First-principles data

According to MEAM (force field), MnNi3 in Pm-3m (+0.8% biaxial strain in the (110) plane) has an average volume per atom of 11.4 Å3/atom. Experimentally, unstrained MnNi3 (Pm-3m) has a volume of 11.60 Å³/atom (diffraction).

According to BLYP, manganese zinc nitride (Mn₃ZnN) in Pm3̄m (remark: not the ground state; doubtful) has a frequency of the lowest Γ-point optical mode (negative values denote imaginary frequencies) of 155.7 cm⁻¹.

At the PET-MAD-S 1.6 (machine-learned potential) level, rhodium indium germanide (Rh₂InGe₃) in Fmm2 (remark: without LO-TO splitting) shows a maximum zone-center phonon frequency (no LO-TO splitting) of 263 cm⁻¹.

According to HSE06 hybrid DFT, Ge2VSbTe5 in P3m1 (+1.6% biaxial strain in the (0001) plane) has a net spin moment of 0.22 Bohr magnetons per atom.